compound  space group  system  experiment  functional  remark  result
MnTi3C2As2  P3m1  -  -  r2SCAN  -  density of states within about 0.4 eV of the Fermi level 0.423 states/eV per atom; spin polarisation near the Fermi level -11.66 %; largest spin moment on one atom 2.435 μB
Y2ScGe2  P4/mbm  (100) surface, 10.9 Å film  -  PET-OMAD-S (machine-learned potential)  -  surface energy 1.45 J/m²
TlLi2Cl3  Immm, orthorhombic  (010)-oriented surface, 7.7 Å thick  -  vdW-DF-C09  -  surface energy 0.32 J/m²
cubic Y2O3  Ia-3  -  a = 10.582 Å (diffraction)  r2SCAN  -  lattice constant a 10.61 Å
AlGa2N2As  Imm2, orthorhombic  In_Al center, substituted fraction x = 1/5  -  PBEsol  -  substitution energy 1.58 eV
CaBa2B2S6  C2/m, monoclinic  -  -  r2SCAN-L  doubtful: it includes the strain energy of another functional's geometry  formation energy -1.59 eV per atom
ZnTaTiC  R3m, rhombohedral  (11-20)-oriented surface, 7.7 Å thick  -  HSE06  doubtful: it includes the strain energy of another functional's geometry  surface energy 2.48 J/m²
Co7Rh3  Amm2, orthorhombic  (110)-oriented surface, 5.8 Å thick  -  HISS  doubtful: it includes the strain energy of another functional's geometry  surface energy 1.33 J/m²
Zn3CuIr2  P2/m, monoclinic  -  -  r2SCAN  -  elastic Debye temperature 336.4 K
Ni4Al  -  (001) film, about 7 Å thick, with Mo for the outermost Al  -  HSE06  -  work function 4.65 eV
NiAs-type AlAs  P63/mmc  Cl substituting for As, 1 in 18  -  r2SCAN  -  substitution energy -1.07 eV
La3Ag2Al7  R-3m  neutral La vacancy (20-fold site), 48-atom cell, from the pure elements  -  PET-OMAD-S (machine-learned potential)  -  formation energy 2.85 eV
AlZn3Ca  I4mm, tetragonal  (100)-oriented surface, 4.2 Å thick  -  r2SCAN+D3(BJ)  -  calculated band gap 0.00 eV
PtCoW2  I4/mmm, tetragonal  (100)-oriented surface, 5.6 Å thick  -  HSE06  doubtful  density of states within about 0.2 eV of the Fermi level 0.719 states/eV per atom
Li2CsBr3  P-4m2, tetragonal  Te_Br center (4-fold site), substituted fraction x = 1/24  -  PBEsol  -  net spin moment of the cell 1 μB; largest spin moment on one atom 0.468 μB
wurtz-kesterite SnCoLi2S4  -  -  -  PBEsol+DMFT  -  largest lasting moment of a d shell in the paramagnet 2.811 μB; largest instantaneous moment of a d shell 2.853 μB
Ti9HfGe6  P312, trigonal  V_Ti[0] center (site 4 of 4), 32-atom cell, chemical potentials of the pure elements  -  r2SCAN+SOC  doubtful: it includes the strain energy of another functional's geometry  formation energy 2.38 eV
AuNi4Ti  F-43m, cubic  H_i[0] center, 24-atom cell, chemical potentials of the pure elements  -  r2SCAN+rVV10  -  formation energy 0.33 eV
Pb3SnCd2Be2As8  C2, monoclinic  -  -  HSE06  doubtful: it includes the strain energy of another functional's geometry  formation energy -0.09 eV per atom
TiHfSb  P4/nmm, tetragonal  V_Ti[0] center, 24 atoms per supercell  -  v2-sregTM  -  density of states within about 0.4 eV of the Fermi level 0.696 states/eV per atom
Ga2Cu3NiHf2  P3m1, trigonal  (11-20)-oriented surface, 10.3 Å thick  -  HSEsol  -  density of states within about 0.2 eV of the Fermi level 0.448 states/eV per atom
GaMnMg2N4  Pmn21, orthorhombic  Ga_Mn[0] center, 32-atom cell, chemical potentials of the pure elements  -  PBEsol  -  formation energy 0.47 eV
CuAu14Ge  Amm2, orthorhombic  Ge_Au[0] center (site 4 of 7), 32-atom cell, chemical potentials of the pure elements  -  rev-vdW-DF2  doubtful: it includes the strain energy of another functional's geometry  formation energy 0.10 eV
Ni2SrSi  Pmmn, orthorhombic  -  -  HSE12s  -  calculated band gap 0.00 eV